## BAsO4 in I-4, on the lattice of BPO4
HSE06 results
theoretical E_g^dir: 6.698 eV

## Mo2SSe3 in P-3m1, +1.6% biaxial strain in the (0001) plane
HSE06@PBE results
theoretical E_g^dir: 1.714 eV

## Ge2SbAsTe5 in P3m1, No. 156
HSE06@PBE results
remark: doubtful: the step to a band edge, which was taken from another method's bands, may not hold here
theoretical E_g^dir: 0.414 eV

## WTe2, sheet
HSE06@PBE results
theoretical E_g^dir: 1.428 eV

## TiMg2GeO6 in R3, No. 146, in the unit cell of Mg2SnGeO6
GW (G0W0 from PBEsol) results
theoretical E_g^dir: 5.081 eV

## Sn2Mo in P6222, No. 180
GLLB-SC results
remark: doubtful: the k-points may have missed a band edge, or a crossing of bands
theoretical E_g^dir: 0.624 eV

## MoSTe in R3m
r²SCAN+rVV10 results
theoretical E_g^dir: 1.503 eV

## α-quartz SiO2, +2.4% (10-10) biaxial strain, out-of-plane dimension fixed
HSE06@PBE results
theoretical E_g^dir: 7.592 eV
experiment: unstrained SiO2 (P42/mnm): optical gap = 8.75 eV (single crystal, 290 K, optical absorption threshold)

## ZrSi4C5 in R3m
GFN1-xTB (tight binding) results
theoretical E_g^dir: 1.241 eV

## InNaTe2 in I4/mcm, No. 140, 1 GPa
GLLB-SC results
theoretical E_g^dir: 1.599 eV

## InGaAlAs3 in Imm2, -1.5% uniaxial strain along [010]
r²SCAN results
theoretical E_g^dir: 0.690 eV

## Li4Ag3NaS4 in P-43m, No. 215, (001) in-plane biaxial strain of +2%
SCAN results
theoretical E_g^dir: 1.363 eV

## ordered Sn0.25Si0.75O2 in Fmm2, No. 42
HSE06@PBE results
theoretical E_g^dir: 5.409 eV

## ordered Na0.8Li0.2F in R-3m, No. 166, uniaxial strain ∥ [0001]: +1%
SCAN results
theoretical E_g^dir: 7.228 eV

## Zn2SSe in P3m1, -1% biaxial strain in the (0001) plane
PBE results
theoretical E_g^dir: 1.317 eV

## SnGe3Se4 in Pm, -1.5% uniaxial strain along [010]
GW (G0W0 from PBE) results
theoretical E_g^dir: 1.118 eV